## InGaSe3 in P3m1, #156
r²SCAN+rVV10 results
volume: 25.3 Å³/atom

## RbAu in Fm-3m, #225
r²SCAN+rVV10 results
volume: 40.1 Å³/atom
experiment: RbAu (Pm-3m): volume 34.64 Å³/atom (diffraction)

## MgBeNH in R-3m, #166
rev-vdW-DF2 results
volume: 8.8 Å³/atom

## YAg3Pd3O8 in R-3m
r²SCAN+rVV10 results
volume: 15.4 Å³/atom

## Tm2Mo2O7 in P1, #1
r²SCAN+U results
volume: 12.2 Å³/atom

## Pr2HfAs2F4 in P-3m1, #164
r²SCAN results
volume: 17.3 Å³/atom

## K4MgP14 in P-1
r²SCAN results
volume: 27.4 Å³/atom

## half-Heusler MgAuSn
r²SCAN results
volume: 22.2 Å³/atom
experiment: volume 21.95 Å³/atom (diffraction)

## GaSb3O6 in P21/c, #14
r²SCAN+rVV10 results
volume: 15.3 Å³/atom

## RbSi2 in P-3m1, #164
rev-vdW-DF2 results
volume: 26.8 Å³/atom

## Fe9Ga2Ge3Te8 in P3m1, #156
r²SCAN results
volume: 22.2 Å³/atom

## Nd2Mn2O7 in P21
r²SCAN+U results
volume: 11.7 Å³/atom